crystal, space group, system, theory, remark, result, measured
CuAu-ordered CuInSe2, -, -, SCAN, -, volume 24.4 Å³ per atom, "CuInSe2 (I-42d): volume = 24.30 Å³/atom (293 K, diffraction)"
Mn-Fe-Co-Ni compound MnFe2Co8Ni, #35, -, SevenNet-l3i5 (machine-learned potential), -, bulk modulus 205 GPa, -
CuPt-ordered AlAs2Ga, -, -, PBEsol, -, lowest optical phonon at the zone centre (negative if imaginary) 63.09 cm⁻¹, -
lutetium sulfide LuS, #186, -, PET-OMAD-S (machine-learned potential), -, energy relative to the rocksalt structure 307.8 meV/atom, -
TiSiO4, P-3m1, -, r2SCAN, -, energy of formation -3.06 eV per atom, -
manganese oxide Mn3O4, #43, [001] axis strained uniaxially by -1.6%, PBEsol, doubtful, hole mass (harmonic mean over directions) 2.622 m_e, -
LiGe3P3, Pmc21, -, SevenNet-l3i5 (machine-learned potential), -, energy of formation -0.20 eV per atom, -
potassium lanthanum zirconium oxide KLaZr2O6, #38, -, PBEsol, -, volume 14.0 Å³ per atom, -
PbSSeSn, -, "sheet, biaxial strain ε∥ = +0.75%", revPBE, -, mean electron mass 0.18 electron masses, -
zirconium titanium tantalum nitride ZrTiTaN3, #164, "33% unlike-species pairs, P-3m1 ordering", PBE, doubtful: it includes the strain energy of another functional's geometry, energy of formation -1.44 eV per atom, -
yttrium zirconium oxide Y2Zr2O7, #227, (001) plane strained biaxially by -1.6%, r2SCAN, -, "energy relative to the unstrained cell 7.588 meV/atom; mean in-plane stress, positive in tension -5.926 GPa", -
Cl2H4MgO2, #12, -, PBE, -, static permittivity 5.4, -
iron zinc manganese oxide FeZnMn4O8, #216, -, PBE+U, -, lattice constant a 8.608 Å, -
VGe2Sb, P3m1, -, rSCAN, -, density of states within about 0.4 eV of the Fermi level 0.586 states/eV per atom, -
cubic SrRuO3, Pm-3m, at 2.5 GPa, PBE, -, volume 12.3 Å³ per atom, SrRuO3 (Pnma) at ambient pressure: volume = 12.08 Å³/atom (diffraction)
BaMnSb2, I-4m2, at 8 GPa, r2SCAN, -, volume 26.7 Å³ per atom, BaMnSb2 (I4/mmm) at ambient pressure: volume = 31.22 Å³/atom (diffraction)
Ge3Si5, #38, (001) plane strained biaxially by +4.5%, CHGNet 0.3.0 (machine-learned potential), -, "energy relative to the unstrained cell 13.04 meV/atom; mean in-plane stress, positive in tension 2.351 GPa", -
AlAsGaP, #25, [010] axis strained uniaxially by -0.8%, WC, -, hole mass (harmonic mean over directions) 0.212 m_e, -
HfLaNO2, #51, under 6 GPa, r2SCAN, -, lattice constant a 5.863 Å; lattice constant b 3.934 Å; lattice constant c 5.888 Å; density 8.885 g/cm³; mean distance to the nearest neighbour 2.131 Å; shortest distance from O to its first shell of neighbours 2.014 Å, -
AgCoGe2O6, #15, -, r2SCAN, -, largest spin moment on one atom 3.030 μB, -
lanthanum gallium nitride La3GaN4, #221, -, PBEsol, -, bulk modulus 130 GPa, -
Ta-Rh-Co-Al compound Ta2RhCoAl4, #166, under 12 GPa, WC, -, density of states within about 0.2 eV of the Fermi level 0.727 states/eV per atom; spin polarisation near the Fermi level 7.67 %; largest spin moment on one atom 1.100 μB, -
iron sulfide FeS, #190, -, rev-vdW-DF2, -, calculated band gap 0.00 eV, FeS (phase not stated): band gap = 0.1 eV
molybdenum rhenium sulfide MoReS4, #187, -, LDA, -, density of states within about 0.2 eV of the Fermi level 0.518 states/eV per atom, -